Experimentally, unstrained SnS2 (2H (also labelled 1T), trigonal berndtite, P-3m1) has a C33 of 39 GPa (single crystal, 295 K, rho*v_L^2 from time-domain Brillouin scattering velocity).
Q: What does PBE+D3(BJ) give for 2H-tin disulfide (No. 164) (+2% (0001) biaxial strain)?
A: The elastic constant C13 is 14.04 GPa, the elastic constant C33 is 27.26 GPa, the elastic constant C44 is 12.65 GPa, the energy relative to the unstrained cell is 7.436 meV/atom, the mean in-plane stress, positive in tension is 2.710 GPa and the Poisson's ratio (Hill average) is 0.222.

Q: What does AM05 give for VTaC$_{2}$ (No. 187)?
A: The calculated band gap is 0.00 eV.

Q: What does PBEsol give for cubic Laves phase LaMg$_{2}$?
A: The density of states within about 0.2 eV of the Fermi level is 0.933 states/eV per atom, the Drude plasma energy (mean over directions) is 3.512 eV and the resistivity times mean free path, ρλ (mean over directions) is 15.47 10⁻¹⁶ Ω m².

Task: estimate the PW91 result for AuCu$_{2}$In (No. 156) (at the lattice parameters of AuAg$_{2}$In).
Answer: density of states within about 0.2 eV of the Fermi level 0.301 states/eV per atom

Q: What does Tersoff (force field) give for B3 zinc oxide (uniaxial strain ∥ [111]: -1.5%)?
A: The energy relative to the unstrained cell is 1.224 meV/atom and the uniaxial stress, positive in tension is -2.206 GPa.

Task: estimate the HSE06 result for ordered CdS$_{0.5}$Te$_{0.5}$ (No. 115).
Answer: calculated smallest direct gap 1.386 eV

Q: What does SevenNet-l3i5 (machine-learned potential) give for B2 cobalt aluminide (No. 221) (uniaxial strain ∥ [110]: +2.25%)?
A: The lowest optical phonon at the zone centre (negative if imaginary) is 275.5 cm⁻¹.

Experimentally, KF (Fm-3m) has a shear modulus of 16.7 GPa (NaCl structure, polycrystal, 298 K, Voigt-Reuss-Hill average of single-crystal constants, from single-crystal elastic constants), a Young's modulus of 41 GPa, a C11 of 65.6 GPa (single crystal, 300 K), a C12 of 15.2 GPa (single crystal, 300 K) and a C44 of 12.5 GPa (single crystal, 300 K).
Q: What does PBE give for KF (potassium fluoride) (No. 225)?
A: The shear modulus (Hill average) is 16.85 GPa, the Young's modulus (Hill average) is 42.55 GPa, the elastic constant C11 is 61.04 GPa, the elastic constant C12 is 14.25 GPa, the elastic constant C44 is 13.50 GPa and the highest zone-centre vibration of the computed cell is 194.1 cm⁻¹.

Task: estimate the PBEsol result for Ti$_{2}$Mo$_{2}$CN (No. 119).
Answer: density of states within about 0.2 eV of the Fermi level 0.798 states/eV per atom, shear modulus (Hill average) 96.57 GPa, Young's modulus (Hill average) 250.7 GPa, elastic constant C11 458.8 GPa, elastic constant C12 143.7 GPa and elastic constant C13 132.4 GPa

Task: estimate the PET-OMat-S (machine-learned potential) result for AgCuAl (F-43m).
Answer: longitudinal speed of sound in a polycrystal 3.838 km/s, transverse speed of sound in a polycrystal 0.947 km/s and elastic Debye temperature 124.6 K

Q: What does LAK give for SnSi5 (I-4m2)?
A: The calculated smallest direct gap is 0.799 eV.

Task: estimate the PBEsol result for Ga$_{3}$PAs$_{2}$ (No. 119).
Answer: formation energy -0.34 eV/atom

Experimentally, KCl (Fm-3m) has a shear modulus of 9.4 GPa (sylvite, isotropic polycrystal average), a Young's modulus of 23 GPa (polycrystal, 298 K), a C11 of 39.8 GPa (rock-salt, single crystal, 293 K), a C12 of 7.05 GPa (adiabatic), a C44 of 6.27 GPa (single crystal, 298 K, adiabatic) and a Poisson's ratio of 0.27 (cubic, polycrystal, 293 K).
Q: What does PBE give for rock-salt potassium chloride (No. 225)?
A: The shear modulus (Hill average) is 9.20 GPa, the Young's modulus (Hill average) is 23.22 GPa, the elastic constant C11 is 36.21 GPa, the elastic constant C12 is 6.33 GPa, the elastic constant C44 is 6.58 GPa and the Poisson's ratio (Hill average) is 0.262.

Task: estimate the RPBE result for AlBP$_{2}$ (No. 156).
Answer: calculated band gap 0.59 eV

As measured, unstrained SiO2 (P42/mnm) has an optical gap of 8.75 eV (single crystal, 290 K, optical absorption threshold).
Q: What does HSE06@PBE give for alpha-quartz SiO2 (P3121) (-0.5% biaxial strain in the (0001) plane)?
A: The calculated smallest direct gap is 7.991 eV.

Q: What does PBEsol give for WNb (Pm-3m) (on the lattice of WMo)?
A: The density of states within about 0.2 eV of the Fermi level is 0.506 states/eV per atom, the mean Fermi velocity is 9.376 10⁵ m/s, the Drude plasma energy (mean over directions) is 8.947 eV and the resistivity times mean free path, ρλ (mean over directions) is 6.217 10⁻¹⁶ Ω m².